Simulation summary

Task: estimate the HSE06 result for BiPtBaO6 (space group P312, no. 149) (+1% [11-20] uniaxial strain, lateral dimensions fixed).
Answer: calculated energy band gap 0.00 eV

Q: What does HSE06 give for Rb4SSe (space group R-3m) (remark: doubtful: it includes the strain energy of another functional's geometry)?
A: The E_form is -1.12 eV atom⁻¹.

Task: estimate the MACE-MPA-0 (machine-learned potential) result for LuAcK2Se4 (space group P2/m, no. 10).
Answer: bulk modulus K 33 GPa

Task: estimate the r2SCAN result for YSeCl (space group F-43m, no. 216).
Answer: calculated energy band gap 2.87 eV

Task: estimate the r2SCAN+D3(BJ) result for sodium tetrahydridogallate (space group Cmcm, no. 63).
Answer: V/N 12.5 Å^3/atom
When it is measured, the volume is 13.32 Å³/atom (diffraction).

Q: What does PBEsol give for carborundum (space group Pnnm, no. 58)?
A: The modulus of rigidity (Hill average) is 157.7 GPa, the Young's modulus (Voigt–Reuss–Hill average) is 377.0 GPa, the Poisson's ratio (Voigt–Reuss–Hill average) is 0.195, the Vickers hardness predicted by an empirical model is 23.82 GPa, the polycrystalline longitudinal elastic wave velocity vl is 11.64 km/s and the aggregate shear-wave velocity VS is 7.162 km/s.
Measurements on SiC (P63mc) find a transverse speed of sound of 7.62 km/s (ceramic, pressureless sintered Regular Hexoloy, residual porosity, density 3.152 g/cm3, ultrasonic). Measurements on SiC (hexagonal, P63mc) find a Vickers hardness of 2500 kgf/mm² (load 50-1000 g). Measurements on SiC (phase not stated) find a shear modulus of 187 GPa (ceramic), a Poisson's ratio of 0.19 (298 K) and a longitudinal speed of sound of 12200 m/s (ceramic, ultrasonic pulse-echo). Measurements on SiC (α (mainly 6H), P63mc) find a Young's modulus of 410 GPa (ceramic, 99.3% dense, sintered with 3700 ppm B, minor graphite).

Q: What does MACE-MPA-0 (machine-learned potential) give for HgZn4MgO6 (space group C2, no. 5)?
A: The V/N is 11.0 Å^3/atom.

Task: estimate the LDA result for ordered In0.5Ga0.5Ni (space group P4/mmm, no. 123).
Answer: electronic density of states near the Fermi level (within about 0.2 eV) 0.437 states/eV per atom and ⟨vF⟩ 6.453 10⁵ m/s

Q: What does r2SCAN give for TiW2C3 (space group I4/mmm, no. 139)?
A: The electronic density of states near the Fermi level (within about 0.2 eV) is 0.387 states/eV per atom.

Task: estimate the vdW-DF result for GaAuBi2 (space group R3m).
Answer: θD from the mean sound velocity 72.74 K

Q: What does HSE06 give for hexagonal Pd2Ge (space group P-62m, no. 189) ((0001) in-plane biaxial strain of +3%)?
A: The calculated energy band gap is 0.00 eV.

Task: estimate the r2SCAN+SOC result for Rh5IrSi4 (space group C2/m, no. 12) (remark: doubtful: it includes the strain energy of another functional's geometry).
Answer: E_form -0.81 eV atom⁻¹

Q: What does rev-vdW-DF2 give for SnK2Cl2I4 (space group C2/m, no. 12) (remark: without LO-TO splitting)?
A: The ω_max(Γ) is 238 1/cm.

Task: estimate the PBEsol result for Ir7Ag (space group P4/mmm, no. 123) ((110) in-plane biaxial strain of -1%) (remark: without LO-TO splitting).
Answer: ω_max(Γ) 216 1/cm

Q: What does PBEsol+DMFT give for AgNiCo (space group I4mm, no. 107)?
A: The maximum PM-phase persistent d-shell moment is 1.484 μB, the largest instantaneous d-shell moment m_inst is 1.808 μB and the effective mass enhancement is 5.413.

Task: estimate the SOGGA11 result for Ag2Sn (space group C2/c).
Answer: E_form -0.08 eV atom⁻¹

Q: What does r2SCAN give for ZnNiY2C (space group P4/mmm, no. 123)?
A: The phonon-limited basal-plane resistivity at 300 K is 42.74 uOhm cm, the phonon-limited electrical resistivity ρc at 300 K is 25.61 uOhm cm, the λep is 0.468 and the electronic mean free path at T = 300 K is 3.933 nm.

Q: What does PBEsol give for Cu7Ti (space group Fm-3m, no. 225)?
A: The electronic density of states near the Fermi level (within about 0.2 eV) is 0.721 states/eV per atom, the DOS spin polarization near EF is 51.02 % and the maximum site-projected spin moment is 0.473 μB.

Q: What does rVV10 give for sulfur(IV) oxide (space group P42/mbc, no. 135)?
A: The frequency of the lowest Γ-point optical mode (negative values denote imaginary frequencies) is -129.6 1/cm.

Task: estimate the HSE06 result for AlBP2 (space group Pmn21).
Answer: calculated direct band gap 1.369 eV

Task: estimate the PBEsol result for ordered Sr0.5Ca0.5ZrN2 (space group P4mm, no. 99).
Answer: V/N 16.2 Å^3/atom

Task: estimate the HSE06 result for silicon monoarsenide (space group I4mm, no. 107).
Answer: V/N 18.2 Å^3/atom

Q: What does PET-OMAD-S (machine-learned potential) give for Pb5SnS4Se2 (space group P-3m1) (remark: without LO-TO splitting)?
A: The ω_max(Γ) is 218 1/cm.

Task: estimate the HSE06 result for tantalum tetratelluride (space group P4/mcc, no. 124) (-0.8% [001] uniaxial strain).
Answer: V/N 29.3 Å^3/atom
Experimentally, unstrained TaTe4 (P4cc) has a volume of 28.89 Å³/atom (diffraction).

Q: What does HSE12s give for Mn3CuN (space group P-4m2)?
A: The electronic density of states near the Fermi level (within about 0.4 eV) is 0.318 states/eV per atom and the maximum site-projected spin moment is 4.123 μB.
In the lab, Mn3CuN (tetragonal, P4/mmm) shows an ordered moment of 1.12 μB (for Mn, Mn III site, approximate).

Q: What does PBEsol give for B5N3As2 (space group Amm2)?
A: The aggregate shear-wave velocity VS is 3.948 km/s and the θD from the mean sound velocity is 594.4 K.

Task: estimate the evGW@r2SCAN result for calcium zirconium trioxide (space group R-3c, no. 167).
Answer: calculated direct band gap 6.330 eV

Task: estimate the PBEsol result for CdSnSiO5 (space group C2/c) (at 8 GPa).
Answer: V/N 11.4 Å^3/atom

Task: estimate the rVV10 result for Pd3TeS5 (space group Cm).
Answer: electronic density of states near the Fermi level (within about 0.4 eV) 0.369 states/eV per atom, modulus of rigidity (Hill average) 25.66 GPa, Young's modulus (Voigt–Reuss–Hill average) 64.18 GPa, highest Γ-point phonon frequency of the simulation cell 293.9 1/cm and Poisson's ratio (Voigt–Reuss–Hill average) 0.251

Task: estimate the PBEsol result for La4O4TeS (space group Cmmm, no. 65) ((100) in-plane biaxial strain of +1.6%) (remark: without LO-TO splitting).
Answer: ω_max(Γ) 528 1/cm

Task: estimate the GW (G0W0 from r2SCAN) result for Be2Cd2ZnHgS6 (space group Cm) (+2.25% shear strain between [100] and [010]).
Answer: calculated energy band gap 2.51 eV

Task: estimate the r2SCAN result for Ga3In3P4Sb2 (space group P3m1, no. 156) (sheared by +4.5% between the [11-20] and [1-100] axes) (remark: without LO-TO splitting).
Answer: ω_max(Γ) 359 1/cm